Computed values

In experiments on Hg3AsS4Br (P63mc), the optical gap is 2.43 eV (taken as an indirect gap, at room temperature, from a Tauc plot of absorption, on a single crystal).
Task: estimate the HSE result for Hg3AsS4Br (space group P6_3mc).
Answer: calculated bandgap energy 2.50 eV

When BaCuTeF (P4/nmm) is measured, the band gap is 2.3 eV.
Task: estimate the HSE result for BaCuTeF (space group P4/nmm) (on the r2SCAN structure).
Answer: calculated bandgap energy 1.94 eV

Q: What does HSEsol give for Co2SiO4 (space group Pnma)?
A: The calculated bandgap energy is 3.76 eV.

In experiments on KTiO(AsO4) (Pna21), the optical gap is 3.15 eV (along c, polarized transmission).
Task: estimate the r²SCAN0 result for KTA (KTA).
Answer: calculated bandgap energy 6.09 eV